tetragonal CrMn2Ni (P4/mmm, tetragonal), [100] axis strained uniaxially by -0.75% by LAK => net magnetic moment μ 2.4 μB per atom
monoclinic Ti5In (P2/m, monoclinic) by GGA-PBEsol => density of electronic states g(E) within roughly 0.4 eV on either side of the Fermi level 1.312 states/eV per atom
tetragonal ordered Sc0.75Al0.25N (I4/mmm, tetragonal), +1% (001) biaxial strain, out-of-plane dimension fixed by mBEEF => strain energy per atom 3.336 meV/atom, average in-plane normal stress (+ tensile, − compressive) 4.569 GPa
monoclinic CaAgI2Br (C2, monoclinic) by DD-RSH-CAM => theoretical E_gap 4.3 eV
MgZn4S4Te (P1) by DFT-LDA => enthalpy of formation -0.9 eV atom⁻¹
orthorhombic Cs2H2FCl3 (Fmm2, orthorhombic), +2.4% uniaxial deformation along [100], cell otherwise fixed by HSE06 hybrid DFT => theoretical Eg^dir 6.043 eV
powellite (calcium molybdate), +2% uniaxial deformation along [001], cell otherwise fixed by r2SCAN meta-GGA (remark: without LO-TO splitting) => maximum zone-center phonon frequency (no LO-TO splitting) 891 cm⁻¹ [measured: unstrained CaMoO4 (scheelite, I41/a): highest zone-centre phonon 880 cm⁻¹ (powder, Raman)]
orthorhombic titanium disulfide (Pca21, orthorhombic), lattice parameters set to HfS2 values by r2SCAN meta-GGA => average nearest-neighbour interatomic distance 2.394 Å, mean distance d_avg of the 7 nearest atoms from the Ti site 2.604 Å
monoclinic Rb2Li2SiO4 (C2/m, monoclinic) by optB88-vdW => theoretical Eg^dir 3.599 eV
tetragonal CaFe2Al3 (P4/mmm, tetragonal) by HSE06 hybrid DFT => vt (polycrystal) 3.491 km s⁻¹, elastic Debye temperature θD 450.7 K
rhombohedral ordered In0.5Ga2.5BSb4 (R3m, rhombohedral), [11-20] axis strained uniaxially by -3% by r2SCAN meta-GGA => lowest optical-branch frequency at the BZ center (negative for an imaginary mode) 24.20 cm⁻¹
tetragonal RuCoNiAl3 (P4mm, tetragonal) by HSE03 => theoretical E_gap 0.0 eV
NaSe (C2/m) by PET-OMAD-S+D3(BJ) (machine-learned potential) => V/N 22 Å³/atom
cubic RuPdSi2 (Fm-3m, cubic) by MACE-MPA-0 (machine-learned potential) => longitudinal sound velocity vl (polycrystalline) 5.470 km s⁻¹, vt (polycrystal) 1.502 km s⁻¹, elastic Debye temperature θD 215.4 K
LaPdIn3 (I4mm) by MACE-MPA-0 (machine-learned potential) => V/N 25 Å³/atom
Zr2GaSb3 (P-4m2) by PET-MAD-S 1.6 (machine-learned potential) => enthalpy of formation -0.7 eV atom⁻¹